{"formula": "SrAgO2", "sg": "C2/m", "case": "+1.2% uniaxial strain along [001]", "xc": "DFT-LDA", "average volume per atom [Å^3/atom]": 14.7}
{"formula": "W6Al2GaC3", "sg": "No. 8", "xc": "GGA-PBEsol", "near-Fermi-level density of states (DOS, window half-width ≈ 0.4 eV) [states/eV per atom]": 0.606, "Voigt–Reuss–Hill shear modulus [GPa]": 99.24, "aggregate Young's modulus Y (VRH) [GPa]": 261.6, "ω_max(Γ) of the simulation cell [1/cm]": 725.5, "W2GaC–W2AlC mixing energy (R3m endmembers as reference) [meV atom⁻¹]": 3.118, "Poisson's ratio (Voigt–Reuss–Hill average)": 0.318}
{"formula": "PtCu3", "sg": "No. 12", "measured": "PtCu3 (disordered fcc (A1), Fm-3m): band gap = 0 eV (metallic, no gap)", "xc": "r²SCAN", "theoretical E_g [eV]": 0.00}
{"formula": "Zr4CoPd", "sg": "No. 123", "xc": "rev-vdW-DF2", "magnetization M [Bohr magnetons per atom]": 0.06}
{"formula": "CaNiSi2", "sg": "No. 12", "xc": "r²SCAN+rVV10", "average volume per atom [Å^3/atom]": 17.2}
{"formula": "RaP2O6", "sg": "No. 162", "xc": "r²SCAN+D3(BJ)", "electron effective mass m* [mₑ]": 0.51}
{"formula": "SnGe2O6", "sg": "Ima2", "case": "on the lattice of SnSi2O6", "xc": "GGA-PBEsol", "min. optical phonon freq. at Γ (imag. as negative) [1/cm]": -109.9}
{"formula": "ordered Ga0.5Al0.5N", "sg": "No. 59", "case": "at 4 GPa", "xc": "r²SCAN+D3(BJ)", "theoretical E_g [eV]": 2.89}
{"formula": "PdFeOTe", "sg": "No. 129", "xc": "r²SCAN", "remark": "doubtful: it relaxed to a cell whose proportions differ from the given one's by over 8%", "average volume per atom [Å^3/atom]": 17.1}
{"formula": "ordered Si0.5Ge0.5O2", "sg": "No. 1", "case": "+1% biaxial strain in the (100) plane", "xc": "r²SCANh", "theoretical direct gap E_g,dir [eV]": 6.149}
{"formula": "B3 beryllium monosulfide", "measured": "formation enthalpy = -56.1 kcal/mol (298 K)", "xc": "HSE", "remark": "doubtful: it includes the strain energy of another functional's geometry", "E_f [eV atom⁻¹]": -1.18}
{"formula": "InGa6P7", "sg": "No. 160", "case": "at 4 GPa", "xc": "r²SCAN", "volumetric strain [%]": -4.250}
{"formula": "Rb2Pt3Se4", "sg": "No. 69", "xc": "PET-OMat-S (machine-learned potential)", "Voigt–Reuss–Hill shear modulus [GPa]": 5.76, "aggregate Young's modulus Y (VRH) [GPa]": 15.69, "Poisson's ratio (Voigt–Reuss–Hill average)": 0.361, "polycrystalline longitudinal sound velocity [km/s]": 1.982, "polycrystalline shear wave velocity [km/s]": 0.924, "elastic Debye temperature θ_D [K]": 100.5}
{"formula": "TaPd2", "sg": "No. 71", "case": "-2.25% biaxial strain in the (100) plane", "xc": "r²SCAN+rVV10", "near-Fermi-level density of states (DOS, window half-width ≈ 0.2 eV) [states/eV per atom]": 0.534, "mean Fermi velocity ⟨v_F⟩ [10⁵ m/s]": 5.090, "strain-induced change in total energy [meV atom⁻¹]": 14.65, "direction-averaged in-plane stress σ_ip (positive for tension) [GPa]": -6.088}
{"formula": "ZrPtSTeSe2", "sg": "Cm", "xc": "MS-PBEl", "remark": "doubtful: it includes the strain energy of another functional's geometry", "E_f [eV atom⁻¹]": -0.73}
{"formula": "chalcopyrite silver indium ditelluride", "measured": "formation enthalpy = -115.1 kJ/mol (powder, 298 K, solid-state EMF at 420-489 K)", "xc": "r²SCAN", "E_f [eV atom⁻¹]": -0.37}
{"formula": "NaPd3B", "sg": "No. 191", "xc": "GGA-PBEsol", "near-Fermi-level density of states (DOS, window half-width ≈ 0.2 eV) [states/eV per atom]": 0.230, "elastic stiffness c11 [GPa]": 214.4, "elastic stiffness c12 [GPa]": 100.8, "elastic stiffness c13 [GPa]": 57.49, "elastic stiffness c33 [GPa]": 303.5, "elastic stiffness c44 [GPa]": -2.51}
{"formula": "CdZnGe2As4", "sg": "No. 82", "xc": "HSE", "average volume per atom [Å^3/atom]": 24.0}
{"formula": "ScNaS2", "sg": "No. 166", "xc": "PET-MAD-S 1.6+D3(BJ) (machine-learned potential)", "E_f [eV atom⁻¹]": -2.14}
{"formula": "L12 triiron aluminide", "sg": "No. 221", "measured": "Fe3Al (Fm-3m): saturation moment per atom = 1.3 μB", "xc": "r²SCAN", "magnetization M [Bohr magnetons per atom]": 1.80}
{"formula": "Hf2MoSi6", "sg": "No. 21", "xc": "SevenNet-0 (machine-learned potential)", "remark": "without LO-TO splitting", "highest phonon wavenumber at q = 0 (without LO–TO splitting) [1/cm]": 371}
{"formula": "Zr3S3Se2Te", "sg": "P3m1", "xc": "HSE06+D3(BJ)", "E_f [eV atom⁻¹]": -1.61}
{"formula": "ordered VS0.5Te1.5", "sg": "No. 164", "xc": "optPBE-vdW", "magnetization M [Bohr magnetons per atom]": 0.27}
{"formula": "Au3CoNi2O6", "sg": "C2/m", "xc": "r²SCAN", "remark": "not the ground state", "near-Fermi-level density of states (DOS, window half-width ≈ 0.4 eV) [states/eV per atom]": 0.425, "degree of spin polarisation around E_F [%]": 56.20, "ω_max(Γ) of the simulation cell [1/cm]": 624.4, "maximum atom-resolved spin moment [Bohr magnetons]": 1.246}